Ca$_2$PH (space group P3m1) was studied in PET-OMat-S (machine-learned potential), where its C44 equals 3.73 GPa, its polycrystalline Poisson's ratio ν (Hill average) equals 0.358, its longitudinal wave velocity of the polycrystalline aggregate equals 4.522 km s⁻¹, its S-wave velocity of the polycrystalline material equals 2.125 km s⁻¹ and its elastic-constant Debye temperature T$_D$ equals 244.6 K. Within SevenNet-0 (machine-learned potential), Pb2SeSO6 (space group Pm) (+2% biaxial strain in the (010) plane) is found to have an E$_{strained}$ − E$_{unstrained}$ of 2.811 meV atom⁻¹ and an average in-plane stress (tensile positive) of 1.280 GPa. Within PBE, NiPtSi (space group P6$_3$/mmc) (at p = 2.5 GPa) is found to have a density of states at the Fermi level of 0.626 states/eV per atom. TiHfN$_2$ (space group C2/m) was studied in vdW-DF-cx, where its mean atomic volume equals 10.6 A^3/atom. Ge$_3$Si (space group P6$_3$mc) ((0001)-plane biaxial strain: -2.4%) was studied in Tersoff (force field), where its mean atomic volume equals 21.1 A^3/atom. Si$_2$GeSn (space group P3m1) (+1.5% uniaxial strain parallel to [11$\bar{2}$0]) was studied in LDA, where its E$_{strained}$ − E$_{unstrained}$ equals 1.521 meV atom⁻¹ and its longitudinal stress in uniaxial tension (+) or compression (−) equals 1.465 GPa. 3C-SiC was studied in PBE+D3(BJ), where its mean atomic volume equals 10.2 A^3/atom. Measurements on it find a volume of 10.35 Å³/atom (diffraction). Within PBE, In (space group Im$\bar{3}$m) (body-centred cubic before optimization) is found to have a mean atomic volume of 27.3 A^3/atom. In experiments on In (I4/mmm), the volume is 25.49 Å³/atom (diffraction).